DFT results

## 1T-ZrS<sub>2</sub>
r²SCAN+D3(BJ) results
VRH shear modulus G: 25.94 GPa
E<sub>Hill</sub>: 63.36 GPa
single-crystal elastic constant C11: 143.2 GPa
single-crystal elastic constant C12: 28.22 GPa
single-crystal elastic constant C13: 8.37 GPa
single-crystal elastic constant C33: 37.94 GPa

## orthorhombic Ir<sub>3</sub>Co<sub>5</sub>Rh in Imm2, no. 44
MACE-MPA-0 (machine-learned potential) results
VRH shear modulus G: 137.3 GPa
E<sub>Hill</sub>: 347.7 GPa
highest Γ-point phonon frequency of the simulation cell: 212.0 cm⁻¹
alloy formation enthalpy from the I4/mmm parent compounds RhCo<sub>8</sub> and RhIr<sub>8</sub>: 37.46 meV per atom
ν<sub>H</sub>: 0.266
aggregate compressional wave velocity V<sub>P</sub>: 5.514 km s⁻¹

## cubic perovskite ZrBaO<sub>3</sub>
MACE-MPA-0 (machine-learned potential) results
VRH shear modulus G: 85.49 GPa
E<sub>Hill</sub>: 215.5 GPa
single-crystal elastic constant C11: 285.3 GPa
single-crystal elastic constant C12: 81.91 GPa
single-crystal elastic constant C44: 76.13 GPa
ν<sub>H</sub>: 0.260
experiment: shear modulus 97.2 GPa (polycrystal, 96% dense, 298 K), Young's modulus 240.5 GPa (polycrystal, 96% dense, 298 K), Poisson's ratio 0.237 (polycrystal, 96% dense, 298 K)

## monoclinic Sb<sub>2</sub>Se<sub>2</sub>S in C2/m, no. 12
PET-MAD-S 1.6+D3(BJ) (machine-learned potential) results
VRH shear modulus G: 22.71 GPa
E<sub>Hill</sub>: 57.22 GPa
ν<sub>H</sub>: 0.260

## tetragonal GaNi<sub>4</sub>Pt<sub>4</sub> in I4/mmm, no. 139
r2SCAN results
remark: doubtful
VRH shear modulus G: 90.95 GPa
E<sub>Hill</sub>: 240.7 GPa
single-crystal elastic constant C11: 367.6 GPa
single-crystal elastic constant C12: 134.0 GPa
single-crystal elastic constant C13: 181.7 GPa
single-crystal elastic constant C33: 312.4 GPa

## orthorhombic Pt<sub>7</sub>Co<sub>2</sub> in Fmmm, no. 69
MACE-MPA-0 (machine-learned potential) results
VRH shear modulus G: 85.66 GPa
E<sub>Hill</sub>: 231.2 GPa
ν<sub>H</sub>: 0.349
aggregate compressional wave velocity V<sub>P</sub>: 4.473 km s⁻¹
transverse acoustic velocity v<sub>T</sub> in polycrystalline form: 2.152 km s⁻¹
θ<sub>D</sub> from elastic constants: 293.4 K

## orthorhombic Nb<sub>5</sub>TaSe<sub>24</sub>I<sub>2</sub> in Cccm, no. 66
PBEsol results
VRH shear modulus G: 7.45 GPa
E<sub>Hill</sub>: 20.13 GPa
highest Γ-point phonon frequency of the simulation cell: 318.5 cm⁻¹
ν<sub>H</sub>: 0.350
aggregate compressional wave velocity V<sub>P</sub>: 2.423 km s⁻¹
transverse acoustic velocity v<sub>T</sub> in polycrystalline form: 1.162 km s⁻¹

## tetragonal Ni<sub>2</sub>PtCo<sub>3</sub>Fe<sub>4</sub> in P4mm, no. 99
MACE-MPA-0 (machine-learned potential) results
VRH shear modulus G: 67.06 GPa
E<sub>Hill</sub>: 180.1 GPa
single-crystal elastic constant C11: 223.1 GPa
single-crystal elastic constant C12: 168.4 GPa
single-crystal elastic constant C13: 178.1 GPa
single-crystal elastic constant C33: 226.6 GPa

## tetragonal Al<sub>2</sub>MgGeN<sub>4</sub> in I-42m, no. 121
PET-OMat-S (machine-learned potential) results
VRH shear modulus G: 101.6 GPa
E<sub>Hill</sub>: 253.9 GPa
single-crystal elastic constant C11: 259.5 GPa
single-crystal elastic constant C12: 115.0 GPa
single-crystal elastic constant C13: 136.2 GPa
single-crystal elastic constant C33: 231.5 GPa

## cubic Sn<sub>6</sub>SiO<sub>8</sub> in F-43m, no. 216
MACE-MPA-0 (machine-learned potential) results
VRH shear modulus G: 11.03 GPa
E<sub>Hill</sub>: 28.88 GPa
single-crystal elastic constant C11: 32.33 GPa
single-crystal elastic constant C12: 21.57 GPa
single-crystal elastic constant C44: 17.77 GPa
ν<sub>H</sub>: 0.309

## rhombohedral Ir<sub>4</sub>Sb<sub>4</sub>Te<sub>3</sub>S in R3, no. 146
MACE-MPA-0+D3(BJ) (machine-learned potential) results
VRH shear modulus G: 78.86 GPa
E<sub>Hill</sub>: 201.1 GPa
highest Γ-point phonon frequency of the simulation cell: 285.8 cm⁻¹
alloy formation enthalpy from the P213 parent compounds IrSbTe and IrSbS: 38.36 meV per atom
ν<sub>H</sub>: 0.275
aggregate compressional wave velocity V<sub>P</sub>: 4.821 km s⁻¹

## monoclinic In<sub>2</sub>TlRbCl<sub>4</sub> in P2/m, no. 10
PET-MAD-S 1.6 (machine-learned potential) results
VRH shear modulus G: 5.90 GPa
E<sub>Hill</sub>: 16.01 GPa
highest Γ-point phonon frequency of the simulation cell: 145.9 cm⁻¹
ν<sub>H</sub>: 0.357
aggregate compressional wave velocity V<sub>P</sub>: 2.546 km s⁻¹
transverse acoustic velocity v<sub>T</sub> in polycrystalline form: 1.200 km s⁻¹

## tetragonal NiPtCo<sub>2</sub>Fe<sub>6</sub> in P4mm, no. 99
EAM (force field) results
remark: doubtful: it relaxed to a cell whose proportions differ from the given one's by over 8%
VRH shear modulus G: 71.18 GPa
E<sub>Hill</sub>: 189.4 GPa
single-crystal elastic constant C11: 231.2 GPa
single-crystal elastic constant C12: 169.4 GPa
single-crystal elastic constant C13: 164.1 GPa
single-crystal elastic constant C33: 222.1 GPa

## orthorhombic GaAl<sub>4</sub>NP<sub>4</sub> in Imm2, no. 44
GFN1-xTB (tight binding) results
VRH shear modulus G: 38.14 GPa
E<sub>Hill</sub>: 97.15 GPa
highest Γ-point phonon frequency of the simulation cell: 484.6 cm⁻¹
alloy formation enthalpy from the Imm2 parent compounds Ga<sub>5</sub>NP<sub>4</sub> and Al<sub>5</sub>NP<sub>4</sub>: -18.09 meV per atom
ν<sub>H</sub>: 0.273
Vickers hardness (empirical model): 5.760 GPa

## rhombohedral Ni<sub>6</sub>Pd in R-3m, no. 166
MACE-MPA-0 (machine-learned potential) results
VRH shear modulus G: 89.44 GPa
E<sub>Hill</sub>: 234.5 GPa
single-crystal elastic constant C11: 350.1 GPa
single-crystal elastic constant C12: 152.7 GPa
single-crystal elastic constant C13: 121.4 GPa
single-crystal elastic constant C33: 366.8 GPa

## CuAl4 in R-3m
EAM (force field) results
VRH shear modulus G: 41.20 GPa
E<sub>Hill</sub>: 109.8 GPa
single-crystal elastic constant C11: 164.3 GPa
single-crystal elastic constant C12: 82.06 GPa
single-crystal elastic constant C13: 70.75 GPa
single-crystal elastic constant C33: 211.9 GPa

## trigonal Ga<sub>4</sub>In<sub>2</sub>As<sub>3</sub>Sb<sub>3</sub> in P31m, no. 157
PBEsol results
VRH shear modulus G: 29.64 GPa
E<sub>Hill</sub>: 75.42 GPa
single-crystal elastic constant C11: 98.71 GPa
single-crystal elastic constant C12: 38.82 GPa
single-crystal elastic constant C13: 26.23 GPa
single-crystal elastic constant C33: 116.4 GPa

## monoclinic Al<sub>2</sub>ScAg<sub>3</sub>O<sub>6</sub> in C2/m, no. 12
MACE-MPA-0+D3(BJ) (machine-learned potential) results
VRH shear modulus G: 62.94 GPa
E<sub>Hill</sub>: 165.8 GPa
highest Γ-point phonon frequency of the simulation cell: 652.7 cm⁻¹
alloy formation enthalpy from the R-3m parent compounds AgAlO<sub>2</sub> and AgScO<sub>2</sub>: 22.75 meV per atom
ν<sub>H</sub>: 0.317
aggregate compressional wave velocity V<sub>P</sub>: 6.287 km s⁻¹

## Co4Cu3 in R-3m
MEAM (force field) results
VRH shear modulus G: 65.78 GPa
E<sub>Hill</sub>: 176.3 GPa
single-crystal elastic constant C11: 294.5 GPa
single-crystal elastic constant C12: 140.2 GPa
single-crystal elastic constant C13: 127.4 GPa
single-crystal elastic constant C33: 276.4 GPa

## hexagonal Bi<sub>2</sub>TiZr<sub>6</sub> in P-62m, no. 189
PET-OMAD-S (machine-learned potential) results
VRH shear modulus G: 37.59 GPa
E<sub>Hill</sub>: 99.36 GPa
single-crystal elastic constant C11: 145.9 GPa
single-crystal elastic constant C12: 79.51 GPa
single-crystal elastic constant C13: 74.40 GPa
single-crystal elastic constant C33: 103.6 GPa

## tetragonal Sc<sub>4</sub>YN<sub>5</sub> in I4/m, no. 87
PET-MAD-S 1.6+D3(BJ) (machine-learned potential) results
VRH shear modulus G: 157.4 GPa
E<sub>Hill</sub>: 368.3 GPa
single-crystal elastic constant C11: 401.0 GPa
single-crystal elastic constant C12: 80.46 GPa
single-crystal elastic constant C13: 78.58 GPa
single-crystal elastic constant C33: 396.2 GPa

## monoclinic Pt<sub>2</sub>Sn<sub>3</sub>S<sub>10</sub> in C2/m, no. 12
SevenNet-0+D3(BJ) (machine-learned potential) results
VRH shear modulus G: 15.62 GPa
E<sub>Hill</sub>: 39.71 GPa
ν<sub>H</sub>: 0.271

## orthorhombic In<sub>3</sub>Au<sub>3</sub>Ba in Pmmn, no. 59
SevenNet-l3i5 (machine-learned potential) results
VRH shear modulus G: 11.22 GPa
E<sub>Hill</sub>: 31.46 GPa
ν<sub>H</sub>: 0.402
aggregate compressional wave velocity V<sub>P</sub>: 2.603 km s⁻¹
transverse acoustic velocity v<sub>T</sub> in polycrystalline form: 1.054 km s⁻¹
θ<sub>D</sub> from elastic constants: 121.2 K

## monoclinic CrPS<sub>4</sub> in C2/m, no. 12
r²SCAN+rVV10 results
VRH shear modulus G: 21.07 GPa
E<sub>Hill</sub>: 51.90 GPa
maximum site-projected spin moment: 2.845 Bohr magnetons
ν<sub>H</sub>: 0.231
experiment: ordered moment 2.8 μB (for Cr, 3 K, neutron powder diffraction)

## monoclinic InTe in C2/m, no. 12
vdW-DF2 results
VRH shear modulus G: 8.15 GPa
E<sub>Hill</sub>: 20.98 GPa
ν<sub>H</sub>: 0.288

## monoclinic Zn<sub>2</sub>Cu<sub>4</sub>Y<sub>3</sub> in C2/m, no. 12
SevenNet-l3i5 (machine-learned potential) results
VRH shear modulus G: 19.88 GPa
E<sub>Hill</sub>: 54.80 GPa
ν<sub>H</sub>: 0.378
aggregate compressional wave velocity V<sub>P</sub>: 4.001 km s⁻¹
transverse acoustic velocity v<sub>T</sub> in polycrystalline form: 1.771 km s⁻¹
θ<sub>D</sub> from elastic constants: 223.2 K

## orthorhombic Ni<sub>2</sub>Pd in Immm, no. 71
MACE-MPA-0 (machine-learned potential) results
VRH shear modulus G: 72.95 GPa
E<sub>Hill</sub>: 193.0 GPa
ν<sub>H</sub>: 0.323

## rhombohedral In<sub>4</sub>Au<sub>3</sub>AgO<sub>8</sub> in R-3m, no. 166
PBEsol results
VRH shear modulus G: 35.07 GPa
E<sub>Hill</sub>: 96.64 GPa
single-crystal elastic constant C11: 172.6 GPa
single-crystal elastic constant C12: 78.01 GPa
single-crystal elastic constant C13: 106.5 GPa
single-crystal elastic constant C33: 334.7 GPa

## SrAl2Ge2O8 in P-3
SevenNet-l3i5 (machine-learned potential) results
VRH shear modulus G: 34.58 GPa
E<sub>Hill</sub>: 90.79 GPa
single-crystal elastic constant C11: 147.5 GPa
single-crystal elastic constant C12: 70.64 GPa
single-crystal elastic constant C13: 45.65 GPa
single-crystal elastic constant C33: 118.7 GPa

## CoAu8 in I4/mmm
PET-OMat-S (machine-learned potential) results
remark: not the ground state
VRH shear modulus G: 14.12 GPa
E<sub>Hill</sub>: 40.91 GPa
single-crystal elastic constant C11: 147.2 GPa
single-crystal elastic constant C12: 119.5 GPa
single-crystal elastic constant C13: 131.7 GPa
single-crystal elastic constant C33: 140.4 GPa

## monoclinic Zn<sub>2</sub>Cd<sub>3</sub>Se<sub>3</sub>TeS in Cm, no. 8
PET-OMat-S (machine-learned potential) results
VRH shear modulus G: 18.98 GPa
E<sub>Hill</sub>: 50.06 GPa
highest Γ-point phonon frequency of the simulation cell: 270.6 cm⁻¹
alloy formation enthalpy from the Cm parent compounds Cd<sub>3</sub>Zn<sub>2</sub>Se<sub>3</sub>Te<sub>2</sub> and Cd<sub>3</sub>Zn<sub>2</sub>Se<sub>3</sub>S<sub>2</sub>: 11.76 meV per atom
ν<sub>H</sub>: 0.319
aggregate compressional wave velocity V<sub>P</sub>: 3.702 km s⁻¹

## Ti7Ni3 in P63mc
SevenNet-l3i5 (machine-learned potential) results
VRH shear modulus G: 18.35 GPa
E<sub>Hill</sub>: 52.43 GPa
single-crystal elastic constant C11: 155.0 GPa
single-crystal elastic constant C12: 118.5 GPa
single-crystal elastic constant C13: 106.3 GPa
single-crystal elastic constant C33: 136.4 GPa